TmIrO4 [P21/c]; r2SCAN meta-GGA (remark: 4f moments left out); magnetic moment 0.00 μB per atom
BaCdPF [P4/nmm], carriers: holes; HSE06 without spin-orbit coupling, averaged at 300 K, over all directions; non-SOC HSE06 average m_h* 0.65 m₀
orthorhombic K2ZnTe2 [#72]; r2SCAN meta-GGA; mean atomic volume 35.7 Å³ per atom
4H-SnS2, (10-13) surface plane; r²SCAN+rVV10; surface energy σ 0.49 J/m2
MnP-type IrSi, Pd as a dilute alloying solute; r2SCAN meta-GGA; solution energy of Pd -0.85 eV; enthalpy of dissolution per Pd atom at saturation -0.10 eV; change in supercell volume due to one Pd atom 0.8 Å^3; binding energy of the palladium–vacancy complex -0.19 eV
tetragonal Cu32MgHg15O64 [#82]; r²SCAN+U; magnetic moment 0.00 μB per atom
triclinic TiSn24Ge7O40 [#1]; HSEsol; calculated energy band gap 2.19 eV
orthorhombic Ca2Ga3Si [#25]; r²SCAN+rVV10; bulk modulus K 60 GPa
Hf3O3N2 [Cmcm]; TASK; calculated E_g^dir − E_g (TASK) 0.14 eV
monoclinic Nb6C5 [#12]; r2SCAN meta-GGA; mean atomic volume 12.2 Å³ per atom [observed: volume = 12.00 Å³/atom (diffraction)]
hexagonal Ta4GaC3 [#194], (10-10) surface plane; BEEF-vdW, on RPBE's structures; ΔE_ads of H* (DFT, BEEF-vdW) -0.12 eV
trigonal ZnHfN2 [#156], neutral V_{Zn} defect, zinc chemical potential at its upper limit; r2SCAN meta-GGA; defect formation energy 3.51 eV
Mg2TiO4 [Ima2]; r2SCAN meta-GGA; magnetic moment 0.00 μB per atom
trigonal LiSc3Ru2 [#164]; r2SCAN meta-GGA; shear modulus of elasticity 42 GPa; Young's modulus E 112 GPa
tetragonal Sr2ScCrAsO3 [#129]; r2SCAN meta-GGA; calculated energy band gap 0.00 eV
tetragonal Mn2Ga3 [#123]; r2SCAN meta-GGA; magnetic moment 0.00 μB per atom